Cu3Rh4Ge2 (P-3m1) | GGA-PBEsol | V/N 12.9 Å³/atom
GaAsO4 (I41/amd) | r²SCAN | V/N 10.3 Å³/atom; vs measured: GaAsO4 (P3121): volume 13.61 Å³/atom (173 K, diffraction)
BC8 Si, +1.2% strain applied along the [111] axis | GFN1-xTB (tight binding) | V/N 20.3 Å³/atom; vs measured: unstrained Si (Ia-3): volume 18.26 Å³/atom (diffraction)
AgCuCdSnTe4 (I-4) | MACE-MPA-0 (machine-learned potential) | V/N 33.1 Å³/atom
Sn3CSi6 (Cm) | HSE06 | V/N 21.6 Å³/atom
SrZn5 (P6/mmm) | vdW-DF-cx | V/N 18.1 Å³/atom; vs measured: SrZn5 (Pnma): volume 19.59 Å³/atom (diffraction)
Cd4SSe3 (R3m), +1% biaxial strain in the (0001) plane | GGA-PBEsol | V/N 27.5 Å³/atom
Ta5W (Cmmm) | PET-OMat-S (machine-learned potential) | V/N 17.9 Å³/atom
Mg4LaY (F-43m), under biaxial strain of -4.5% in the (110) plane | GGA-PBEsol | V/N 24.8 Å³/atom
Sn3Te4 (R-3m) | rVV10 | V/N 33.7 Å³/atom
YPdZn4 (R3m) | SG4 | V/N 16.3 Å³/atom
AlSbO4 (P2/c) | r²SCAN | V/N 10.0 Å³/atom
HfMg (P4/nmm) | r2SCAN+SOC | V/N 22.5 Å³/atom
La2MoWN6 (Pm) | r²SCAN | V/N 13.2 Å³/atom
WSeTe (C2/m), under biaxial strain of -1% in the (100) plane | rVV10 | V/N 24.4 Å³/atom
Mg4PdAg (P4/mmm) | r²SCAN | V/N 18.6 Å³/atom
CaRhSiN (P4/nmm) | TPSS | V/N 15.7 Å³/atom
Ca4AlGa3O10 (Fmm2) | GGA-PBEsol | V/N 12.0 Å³/atom
HfV2InC (P4/mmm) | SevenNet-0 (machine-learned potential) | V/N 14.9 Å³/atom
Zr2ZnN (R-3m) | PET-OMat-S (machine-learned potential) | V/N 16.3 Å³/atom
LuCuGe (P63mc) | MS0 | V/N 17.3 Å³/atom
YZrAl (P4/nmm) | GGA-PBEsol | V/N 24.0 Å³/atom
wurtzite BN, -1.5% strain applied along the [11-20] axis | r²SCAN | V/N 5.8 Å³/atom; vs measured: unstrained BN (F-43m): volume 5.91 Å³/atom (diffraction)
NiAu2Zn (P4mm) | PET-OMat-S (machine-learned potential) | V/N 15.1 Å³/atom
Zr2MoCN (C2) | GGA-PBEsol | V/N 13.3 Å³/atom
TiTaVC2 (C2) | HSE12s | V/N 11.8 Å³/atom
Al4PAs2Sb (P-4m2) | HSE06 | V/N 23.8 Å³/atom
InSbS2Se (P21/m) | HSE06+D3(BJ) | V/N 24.5 Å³/atom
Ba3SnS4 (Pmm2), P = 6 GPa | BEEF-vdW | V/N 27.4 Å³/atom
Mg2ZnCdPt2O8 (Imm2) | HSE06 | V/N 11.6 Å³/atom
InAlO3 (R3m), +1% strain applied along the [11-20] axis | PBEsol+D3(BJ) | V/N 11.0 Å³/atom
HgZnSn2Bi4 (I-4) | HSEsol | V/N 35.2 Å³/atom